DFT results

trigonal InGaAlN₃ [P3m1, No. 156] by GGA-PBE (remark: without LO-TO splitting) => top optical phonon 625 cm-1
orthorhombic Si₃CGe₂ [Imm2, No. 44], +2% strain along [010], no Poisson relaxation by GGA-PBE => density of states within about 0.2 eV of the Fermi level 0.087 states/eV per atom, energy relative to the unstrained cell 4.485 meV/atom, uniaxial stress, positive in tension 4.207 GPa
rhombohedral GeSi₅C₅Sn [R3, No. 146] by RPBE => mean electron mass 0.36 m_e
shandite-type Ni₃Sn₂S₂, pressurized to 10 GPa by LAK => calculated band gap 0.0 eV; vs experimental value: Ni3Sn2S2 (R-3m) at ambient pressure: band gap = 0 eV (metallic, no gap)
monoclinic ordered Ta₁.₅Nb₀.₅C [Pm, No. 6] by GGA-PBEsol => calculated band gap 0.0 eV
MnPdAs [P-62m] by LAK => net moment 1.4 μB/atom
monoclinic ScCu₂AlO₄ [C2/m, No. 12], +4.5% [010]/[100] shear strain by GGA-PBEsol => calculated smallest direct gap 2.010 eV
ScBa2BiO6 [P4/mmm], P4/mmm order with 67% unlike pairs by r²SCAN+rVV10 (remark: doubtful: it includes the strain energy of another functional's geometry) => energy relative to the P4/mmm order with 33% unlike pairs -25.42 meV/atom
trigonal ordered In₀.₅Al₀.₅N [P3m1, No. 156], +1.5% strain applied along the [0001] axis by GGA-PBEsol => lattice constant a 3.295 Å, lattice constant c 5.530 Å, density 5.422 g/cm³, mean distance to the nearest neighbour 1.960 Å, shortest distance from In to its first shell of neighbours 2.102 Å, longest distance from In to its first shell of neighbours 2.193 Å
orthorhombic iron tetraboride (FeB₄) [Pnnm, No. 58] by GGA-PBE => density of states within about 0.2 eV of the Fermi level 0.312 states/eV per atom
tetragonal ordered ZnSe₀.₅Te₀.₅ [P4̄m2, No. 115], ε_biax = +1% in the (100) plane by GW (G0W0 from PBE) => calculated band gap 1.7 eV; vs experimental value: unstrained ZnSe0.5Te0.5 (alloy, F-43m): band gap = 2.3 eV
SnGeSi2O8 [C2], +2% biaxial strain in the (010) plane by GLLB-SC => calculated band gap 6.6 eV
monoclinic RuCo₂NiSi₈ [C2/m, No. 12], pressurized to 6 GPa by LDA => calculated band gap 0.0 eV
trigonal ordered In₀.₅Ga₀.₅S₀.₂₅Se₀.₇₅ [P3m1, No. 156] by PBE+D3(BJ) => lattice constant a 3.852 Å, lattice constant c 16.24 Å, density 5.078 g/cm³, mean distance to the nearest neighbour 2.536 Å
Fe2CoNi [P4/mmm], -0.5% biaxial strain in the (100) plane by TPSS => density of states within about 0.2 eV of the Fermi level 1.128 states/eV per atom, mean Fermi velocity 2.485 10⁵ m/s, spin polarisation near the Fermi level -75.24 %, largest spin moment on one atom 2.704 μB
cubic dimagnesium silicide by CHGNet 0.3.0 (machine-learned potential) => volume 21 Å³/atom; vs experimental value: volume = 21.22 Å³/atom (diffraction)
trigonal RuNbN₂ [P3m1, No. 156], pressurized to 3 GPa by GGA-PBE => volume 12 Å³/atom
BaMg2Bi2 [P-3m1], +1.2% uniaxial strain along [0001] by PET-OMat-S (machine-learned potential) => energy relative to the unstrained cell 0.677 meV/atom, uniaxial stress, positive in tension 0.525 GPa
Er4EuZn15 [R-3m] by PBE+U => energy of formation -0.2 eV/atom
monoclinic ordered Cd₀.₅Hg₀.₅ClBr [P2₁/m, No. 11], +1.6% strain applied along the [010] axis by PBE+D3(BJ) => volume 28 Å³/atom
tetragonal La₂TiBiO₆ [P4/mmm, No. 123] by AM05+U => net moment 0.1 μB/atom
Na2CaSnO4 [C2/m], -0.8% biaxial strain in the (010) plane by GGA-PBEsol => lattice constant a 11.04 Å, lattice constant b 3.268 Å, lattice constant c 5.679 Å, density 4.426 g/cm³, mean distance to the nearest neighbour 2.192 Å, shortest distance from O to its first shell of neighbours 2.064 Å
hexagonal niobium monophosphide (NbP) [P6̄m2, No. 187], ε_biax = +1.5% in the (0001) plane by SCAN => volume 16 Å³/atom
orthorhombic CsInSe [Cmcm, No. 63] by r²SCAN => energy of formation -0.6 eV/atom
orthorhombic TiGeSi₂O₈ [Immm, No. 71] by GGA-PBEsol => volume 9 Å³/atom
Sr2RuNbO6 [P4/mmm] by MACE-MPA-0 (machine-learned potential) => lowest optical phonon at the zone centre (negative if imaginary) 60.55 cm⁻¹
beta-Mg3As2 [P-3m1] by GGA-PBE => volume 22 Å³/atom; vs experimental value: Mg3As2 (Pn-3m): volume = 22.70 Å³/atom (diffraction)
trigonal ordered W₀.₅Mo₀.₅Se₀.₅Te₁.₅ [P3m1, No. 156], (0001) in-plane biaxial strain of -2.25%, no out-of-plane cell relaxation by rev-vdW-DF2 => mean distance to the nearest neighbour 2.660 Å, shortest distance from Te to its first shell of neighbours 2.714 Å, longest distance from Te to its first shell of neighbours 2.717 Å
rhombohedral GeBi₂Se₂Te₂ [R3̄m, No. 166] by vdW-DF-cx (remark: doubtful: it includes the strain energy of another functional's geometry) => energy of formation -0.1 eV/atom
InSbSe4 [Cmmm] by GGA-PBEsol => lattice constant a 8.876 Å, lattice constant b 9.158 Å, lattice constant c 4.059 Å, density 5.561 g/cm³, mean distance to the nearest neighbour 2.682 Å
rhombohedral SnPbSSe [R3m, No. 160] by GGA-PBEsol => shear modulus (Hill average) 32.21 GPa, Young's modulus (Hill average) 81.38 GPa, elastic constant C11 97.94 GPa, elastic constant C12 29.32 GPa, elastic constant C13 44.67 GPa, elastic constant C33 82.64 GPa
trigonal ordered AlSe₀.₅S₀.₅ [P3m1, No. 156], P3m1 ordering, 33% unlike pairs by MACE-MPA-0 (machine-learned potential) (remark: doubtful: it includes the strain energy of another functional's geometry) => energy relative to the P-6m2 order with 33% unlike pairs 0.162 meV/atom